Calculated properties

SevenNet-l3i5 (machine-learned potential) gives AlNdGe (#109) ((001) in-plane biaxial strain of +1.2%) an average volume per atom of 22.8 Å³/atom.
PBEsol predicts that Al$_2$GaInSb$_4$ (#25) (at 4 gigapascals) has an average volume per atom of 28.4 Å³/atom.
PBEsol gives CuPt-ordered Ga$_2$PAs an average volume per atom of 21.3 Å³/atom.
PBE predicts that InSc$_5$N$_6$ (#12) ((001) in-plane biaxial strain of +0.5%) has an average volume per atom of 11.9 Å³/atom.
PBE gives Zn$_6$MgO$_7$ (#12) an average volume per atom of 10.1 Å³/atom.
PBE predicts that YPbPO (P4/mmm) has an average volume per atom of 21.0 Å³/atom.
LDA predicts that 1T-TiSe2 (P-3m1) (at 4 GPa) has an average volume per atom of 18.6 Å³/atom. In the lab, TiSe2 (P-3m1) at ambient pressure shows a volume of 21.80 Å³/atom (diffraction).
PET-OMat-S (machine-learned potential) gives famatinite (Cu$_3$SbS$_4$) an average volume per atom of 19.8 Å³/atom. When it is measured, the volume is 19.55 Å³/atom (diffraction).
Stillinger-Weber (force field) gives Cd$_4$STe$_3$ (#25) an average volume per atom of 31.5 Å³/atom.
r2SCAN gives SnTlF$_3$ (#221) an average volume per atom of 20.1 Å³/atom.
LDA predicts that AlMn$_3$C (#221) (at 10 gigapascals) has an average volume per atom of 10.0 Å³/atom.
MACE-MPA-0 (machine-learned potential) predicts that Nb3MoSi4 (Pm) has an average volume per atom of 15.1 Å³/atom.
PBEsol predicts that Cd$_2$SbBr (#156) has an average volume per atom of 34.1 Å³/atom.
PBEsol gives Pt2Ni2SiGe3 (Pm) an average volume per atom of 14.4 Å³/atom.
PBE+D3(BJ) gives InTe (P63/mmc) (-2.4% biaxial strain in the (0001) plane) an average volume per atom of 34.1 Å³/atom. As measured, unstrained InTe (Fm-3m) has a volume of 29.22 Å³/atom (diffraction).
r2SCAN predicts that cubic perovskite potassium germanium iodide has an average volume per atom of 40.6 Å³/atom.